First-principles data

At the LDA level, half-Heusler HfIrBi shows an atomic volume of 21 A^3/atom. According to HSE06+D3(BJ), monoclinic Zr4Se3S5 (Cm) has an atomic volume of 22 A^3/atom. At the MACE-MPA-0 (machine-learned potential) level, Pb4SnTe5 (R-3m) shows an atomic volume of 35 A^3/atom. According to r²SCANh, triclinic ZnHgC4N4Se3S (P1) has an atomic volume of 22 A^3/atom. According to rigid-ion Morse (force field), Mg4ZnO5 (I4/mmm) (at 12 GPa) has an atomic volume of 9 A^3/atom. According to r²SCAN, MgScPt2Ga2 (P-3m1) has an atomic volume of 17 A^3/atom. According to r²SCAN-L, face-centered cubic palladium (-1.6% uniaxial strain along [111]) has an atomic volume of 15 A^3/atom. Measurements on unstrained Pd (Fm-3m) find a volume of 14.71 Å³/atom (diffraction). According to OFR2, rhombohedral Zr2SnN (R3m) has an atomic volume of 17 A^3/atom. At the r²SCAN level, orthorhombic Hf3VCN3 (Pmmm) (remark: doubtful) shows an atomic volume of 11 A^3/atom. At the MACE-MPA-0 (machine-learned potential) level, delafossite LaCuO2 (+2% uniaxial strain along [11-20]) shows an atomic volume of 19 A^3/atom. Experiment gives unstrained LaCuO2 (R-3m) a volume of 18.10 Å³/atom (diffraction). According to WC, tetragonal TiAuAl (I4mm) has an atomic volume of 16 A^3/atom. According to SevenNet-l3i5 (machine-learned potential), cubic TiOsGa2 (F-43m) has an atomic volume of 15 A^3/atom. According to PET-OMAD-S (machine-learned potential), rhombohedral SrCaS2 (R-3m) has an atomic volume of 24 A^3/atom. At the r²SCAN level, tetragonal Pt2CuAl (I4/mmm) shows an atomic volume of 14 A^3/atom. At the AM05 level, orthorhombic Cs2AuAs (Cmcm) (-0.75% biaxial strain in the (001) plane) shows an atomic volume of 36 A^3/atom. At the AM05 level, PbHg3Te4 (P-43m) shows an atomic volume of 38 A^3/atom.